DFT results

optB88-vdW run on Sn3Ge5 (space group Cm) finished: cell volume per atom = 28.7 Å3/atom
r²SCAN run on Li2GaAlSe4 (space group I-42m, tetragonal) finished: ρ = 3.857 g/cc, mean distance to the closest neighbouring atom = 2.437 Å, lattice parameter along the a axis = 5.512 Å, cell parameter along the c axis = 12.09 Å, average of the 4 shortest interatomic distances from the Li site = 2.515 Å
r2SCAN+D3(BJ) run on hcp Mg (space group P63/mmc), -1.2% uniaxial strain along [11-20] finished: calculated VBM–CBM gap = 0.00 eV; vs measured: unstrained Mg (P63/mmc): band gap 0 eV (a metal, no gap)
r²SCAN run on MgPt2In (space group I4/mmm, tetragonal) (remark: without LO-TO splitting) finished: ω_max(Γ) = 285 cm⁻¹
r2SCAN+rVV10 run on GaBNAs (space group P-6m2, hexagonal), at a pressure of 0.5 GPa finished: cell volume per atom = 15.8 Å3/atom
r2SCAN+D3(BJ) run on chalcopyrite lithium indium ditelluride (space group I-42d, tetragonal), +2.4% biaxial strain in (110), no Poisson relaxation finished: lowest q = 0 optical phonon frequency ν_opt (minus sign if imaginary) = 46.78 cm⁻¹, average high-frequency dielectric constant = 6.378, n_avg (long-wavelength limit, mean over directions) = 2.526
LDA run on CdHgZn4Se2Te4 (space group C2, monoclinic) finished: calculated VBM–CBM gap = 0.21 eV
GGA-PBEsol run on Fe5Pt (space group Cmmm, orthorhombic) finished: density of states within about 0.2 eV of the Fermi energy = 0.696 states/eV per atom, degree of spin polarisation around EF = -32.69 %, maximum local spin moment = 2.689 Bohr magnetons
SOGGA run on Zn2ScSn (space group P4/mmm, tetragonal) finished: calculated VBM–CBM gap = 0.00 eV
r²SCAN run on HfNb2TaC4 (space group P2/m) finished: ρ = 10.72 g/cc, mean distance to the closest neighbouring atom = 2.247 Å, lattice parameter along the a axis = 5.525 Å, lattice parameter b = 3.187 Å, cell parameter along the c axis = 5.531 Å, conventional unit-cell parameter β = 109.4 degrees
MS-B86bl run on Bi4PdRh (space group P2/m, monoclinic) finished: density of states within about 0.4 eV of the Fermi energy = 0.298 states/eV per atom
SG4 run on Cs4BeSb2 (space group R-3m) finished: lowest q = 0 optical phonon frequency ν_opt (minus sign if imaginary) = 25.60 cm⁻¹
HSE run on CuBTe2 (space group I-42d) finished: calculated lowest direct band-gap energy E_dir = 1.869 eV
PBEsol+DMFT run on V3Se2 (space group I4/mmm), on the lattice of V3S2 finished: largest paramagnetic-state d-shell local moment at long times = 0.188 Bohr magnetons, maximum short-time (τ = 0) d-shell moment = 1.863 Bohr magnetons, mass enhancement m*/m = 1.253
HSE run on Ca2MgCdO4 (space group Cmmm) (remark: doubtful: it includes the strain energy of another functional's geometry) finished: formation energy referenced to the Cmmm phases of Mg3CdO4 and Ca3CdO4 = 49.79 meV per atom
WC run on MgLa2Y (space group P4mm, tetragonal), -1.6% (001) biaxial strain finished: density of states within about 0.2 eV of the Fermi energy = 1.330 states/eV per atom, Fermi-surface average of vF = 2.787 10⁵ m/s